NbW$_{5}$Ta$_{6}$ (space group Immm, orthorhombic); HISS; calculated band gap 0.0 eV
spinel ZnGa2O4 (space group Fd-3m), +1% biaxial strain in the (001) plane; HSE06; calculated band gap 4.3 eV
CdSn$_{2}$Pb$_{3}$Te$_{6}$ (space group C2/m, monoclinic), external pressure of 0.5 GPa; HSE06; calculated band gap 0.4 eV
KCsO$_{8}$BrCl (space group R3m, rhombohedral); r2SCAN; calculated band gap 4.1 eV
α-O, -4.5% (100) biaxial strain, out-of-plane dimension fixed; r2SCAN0 (remark: doubtful: the cells may differ in a second way, such as a distortion that only some of them made, so their differences needn't come from the stated change); calculated band gap 5.6 eV
Pb$_{6}$SSe$_{4}$Te (space group P3m1, trigonal), +2.4% (0001) biaxial strain, out-of-plane dimension fixed; r2SCAN; calculated band gap 0.7 eV
Pt$_{2}$Pd$_{2}$Si (space group Cmmm, orthorhombic); PBEsol+DMFT; calculated band gap 0.0 eV
cubic BAs (space group F-43m); HSE06@PBE; calculated band gap 1.8 eV; vs measured: band gap = 1.82 eV (cubic (zinc blende), single crystal, 300 K, UV-visible absorption)